According to HSE06@PBE, the tetragonal CsF₂H (100) surface (6.1 Å film) has a calculated band gap of 8.39 eV.
At the HSE06 level, HfS₄Sn (space group P2/m) shows a calculated band gap of 0.85 eV.
At the optB88-vdW level, Li₃P (space group P6/mmm) shows a calculated band gap of 1.10 eV.
According to HSE06@PBE, the scheelite-type CaF₄Zn (001) surface (11.0 Å film) has a calculated band gap of 7.49 eV.
At the HSE06 level, a freestanding sheet of beta-InSe (1 layer) shows a calculated band gap of 2.41 eV. In the lab, bulk InSe (P63/mmc) shows a band gap of 1.27 eV (300 K, optical absorption).
According to PBEsol, PbSe (space group Cmcm) has a calculated band gap of 0.68 eV. In experiments on PbSe (halite, Fm-3m), the band gap is 0.26 eV (298 K).
At the HSE06 level, the (100) surface of PbSbO2Br (space group I4mm) (7.9 Å film) shows a calculated band gap of 2.76 eV. When bulk PbSbO2Br (alloy, I4/mmm) is measured, the band gap is 2.67 eV (UV/Vis diffuse reflectance).
At the HSE06 level, SnSi3 (space group Cm) shows a calculated band gap of 0.69 eV.
According to LDA, the (111) face of purple gold (Al₂Au) (6.9 Å film) has a calculated band gap of 0.00 eV. When bulk Al2Au (Fm-3m) is measured, the band gap is 0 eV (a metal, no gap).
According to r2SCAN, the (11-20) surface of KNO3 (space group R3m) (11.0 Å film) has a calculated band gap of 3.51 eV.
At the HSE06 level, the AlLiO₂ (001) surface (space group P4₁2₁2) (14.1 Å film) shows a calculated band gap of 5.54 eV.
At the HSE06@PBE level, AlGa₂P₃ (space group P3m1) shows a calculated band gap of 2.26 eV.
According to PBE0, the (110) surface of Si2N2O (space group Cmc21) (18.8 Å film) has a calculated band gap of 6.01 eV.
According to PW91, Ca₂F₆Sr (space group P3̄m1) has a calculated band gap of 7.21 eV.
At the vdW-DF-C09 level, the (001) surface of NaLuO2 (space group I41/amd) (10.1 Å film) shows a calculated band gap of 3.11 eV.
According to LDA, the alpha-GaHO₂ (010) surface (7.4 Å film) has a calculated band gap of 2.49 eV. When GaHO2 (α, orthorhombic, Pnma) is measured, the optical gap is 5.27 eV (direct allowed, sol-gel film on quartz annealed at 300 C, UV-VIS absorption).
According to GW (G0W0 from PBE), Ge₂MgO₆Zn (space group R3) has a calculated band gap of 4.67 eV.
At the revPBE level, Al₃N₄Sc (space group P4̄3m) shows a calculated band gap of 3.29 eV.
According to PW91, WMo (space group Pmmm) has a calculated band gap of 0.00 eV.
At the HSE06 level, As₂Pd (space group C2/c) shows a calculated band gap of 1.00 eV.
At the LDA (VWN) level, rhombohedral GeSe shows a calculated band gap of 0.43 eV. In experiments on GeSe (orthorhombic, Pnma), the band gap is 1.16 eV.
According to PBEsol, a (101̄0)-oriented slab of Hg₂Na (about 14 Å thick) has a calculated band gap of 0.00 eV.
According to PBE0@PBE, MgSe₅Zn₄ (space group Cm) has a calculated band gap of 3.24 eV.
At the LDA level, Ruddlesden-Popper Ba₂O₄Pb shows a calculated band gap of 1.35 eV. When it is measured, the optical gap is 1.45 eV (from a Tauc plot, at an unstated temperature, by diffuse reflectance, on a powder).
At the PBE level, c-Si shows a calculated band gap of 0.61 eV. Experimentally, Si (Fd-3m) has a band gap of 1.11 eV (diamond structure).
At the HSE06@PBE level, the Ba₃P₂SZn (110) surface (space group P4/mmm) (16.5 Å film) shows a calculated band gap of 1.04 eV.
At the PBE+D3 level, the CdSeTeZn (112̄0) surface (space group R3m) (4.3 Å film) shows a calculated band gap of 2.24 eV.
According to WC, AlInP₂ (space group P4̄m2) has a calculated band gap of 1.52 eV. In the lab, In0.5Al0.5P (zincblende random alloy, F-43m) shows a smallest direct gap of 2.6 eV (film, low-temperature optical absorption).
At the PBE level, the NiSi₂ (112̄0) surface (space group P3̄m1) (4.3 Å film) shows a calculated band gap of 0.00 eV.
At the RPBE level, the (11-20) surface of BeGeAs2 (space group R3m) (9.7 Å film) shows a calculated band gap of 0.22 eV.
According to HSE06@PBE, Cl₂KTl (space group P3̄m1) has a calculated band gap of 4.58 eV.
At the HSE06@PBE level, SSe₂TeW₂ (space group Pm) shows a calculated band gap of 1.21 eV.